Crystal  Symmetry  Case  expt.  Theory  Remark  Result
Co3 Mn1 Ni1  R3m  under 6 GPa  -  MEAM (force field)  -  average volume per atom 11 A^3/atom
S1 Sb1 Sc1 Te2  -  2D sheet  -  PET-MAD-S 1.6 (machine-learned potential)  -  formation energy -0.9 eV atom⁻¹
Hf1 N2 O1 Ti1  Cm  strained +2.25% in shear between [100] and [010]  -  DFT (PBEsol)  -  shear stress 2.542 GPa
ordered ReS1.25Se0.75  Pm  (001) biaxial strain, ε = -4.5%  -  PBE+D3(BJ)  -  maximum first-shell Re–neighbour separation r_max 2.915 Å; ε⊥ (normal to the (001) plane) 3.270 %
Ga1 Mg1 O4 Sc1  Imma  -  -  DFT (PBEsol)  doubtful  hole eff. mass (directional harmonic avg.) 1.108 mₑ
Al1 As3 Ga1 In1  P6_3mc  -  -  DFT (PBEsol)  -  average volume per atom 24 A^3/atom
B32 lithium aluminide  -  -  -  DFT (PBEsol)  -  average volume per atom 16 A^3/atom
C2 Si1 Ti3  P6_3/mmc  -  volume = 11.89 Å³/atom (diffraction)  PET-OMAD-S (machine-learned potential)  -  average volume per atom 12 A^3/atom
spinel ZnIn2O4  Fd-3m  +1% biaxial strain in the (001) plane, other dimensions held  -  MACE-MPA-0 (machine-learned potential)  -  ΔE vs. the undeformed cell 2.409 meV per atom; average in-plane normal stress (+ tensile, − compressive) 2.858 GPa
Al1 Ga4 In1 Sb6  Cm  (001) biaxial strain, ε = -3%  -  DFT (r2SCAN)  -  average volume per atom 29 A^3/atom
Ni1 Ru1  P4/mmm  lattice parameters set to NiFe values  -  DFT (r2SCAN)  -  isotropic aggregate VS 3.693 km/s; Debye temperature from elastic constants 551.7 K
Al1 Cu1  Pm-3m  atoms initially in the CsCl-type arrangement  Al1 Cu1 (body-centered orthorhombic): density = 5.13 g/cm³  DFT (PBEsol)  -  unit-cell edge length a 2.958 Å; volumetric mass density 5.809 g cm⁻³; mean nearest-neighbour (NN) spacing 2.562 Å; smallest separation between any copper atom and another atom 2.562 Å
Bi2 Te1  P-3m1  -  -  DFT-LDA  -  average volume per atom 33 A^3/atom
Hf5N5O2  C2/m  -1.5% uniaxial strain along [010]  -  MACE-MPA-0 (machine-learned potential)  -  average volume per atom 12 A^3/atom
Ag2 O6 Sn1 W1  R-3  -  -  LAK  -  formation energy -1.6 eV atom⁻¹
AgCu2Au  P3m1  +1.2% biaxial strain in the (10-10) plane  -  EAM (force field)  -  ΔE vs. the undeformed cell 1.851 meV per atom; average in-plane normal stress (+ tensile, − compressive) 1.666 GPa